Computed values

According to PBEsol, Ti4Si3Ge in Fmmm ([001] axis strained uniaxially by +2.4%) has a calculated band gap of 0.00 eV.

According to HSE06, a sheet of SnTeSe (on the lattice of WTeSe) has a calculated band gap of 0.00 eV.

According to PBEsol, LaGa2 in P6/mmm (on the lattice of YGa2) (remark: doubtful) has an elastic Debye temperature of 363.4 K.

Measurements on SrF2 (Fm-3m) find an electronic permittivity of 2.07 (on a single crystal) and a refractive index of 1.44 (nominal over transparency range). According to LDA, cubic SrF2 in Fm-3m has a lowest optical phonon at the zone centre (negative if imaginary) of 237.0 cm⁻¹, a mean electronic relative permittivity of 2.328, a long-wavelength refractive index (mean over directions) of 1.526 and a birefringence (extraordinary less ordinary index) of 0.000.

According to PBE, In6AlSb7 in R3 (ε_biax = -3.6% in the (0001) plane, all other strains zero) has a mean distance to the nearest neighbour of 2.740 Å, a shortest distance from Al to its first shell of neighbours of 2.644 Å and a longest distance from Al to its first shell of neighbours of 2.668 Å.

According to SCAN, a nanosheet of TaMoSe4 (in-plane uniaxial ε = +1%, ⊥ shortest lattice translation) has a density of states within about 0.2 eV of the Fermi level of 0.490 states/eV per atom.

In experiments on ZnS (zinc blende, F-43m), the formation enthalpy is -203 kJ/mol (298 K). At the r2SCAN+rVV10 level, 4H-ZnS (remark: doubtful: it includes the strain energy of another functional's geometry) shows a formation energy of -1.01 eV per atom.

At the LAK level, PbHgTe2 in R-3m shows a calculated band gap of 0.00 eV.